{"formula": "trigonal ordered Si₀.₅Ge₀.₅", "sg": "No. 156", "xc": "GFN1-xTB (tight binding)", "atomic volume [Å^3/atom]": 23.0}
{"formula": "monoclinic WGeSi₂O₈", "sg": "No. 12", "case": "+0.5% strain applied along the [010] axis", "xc": "PET-OMat-S (machine-learned potential)", "atomic volume [Å^3/atom]": 9.5}
{"formula": "monoclinic Pd₃Cd₃P₂", "sg": "No. 6", "xc": "DFT (PBEsol)", "formation energy from the elements [eV/atom]": -0.25}
{"formula": "anti-CdCl2-type Cs2O", "sg": "R-3m", "case": "-2.25% biaxial strain in the (0001) plane, other dimensions held", "experiment": "unstrained Cs2O (R-3m): smallest direct gap 2.2 eV (powder, 4.2 K, optical absorption)", "xc": "HSE06@PBE", "calculated lowest direct band-gap energy E_dir [eV]": 3.081}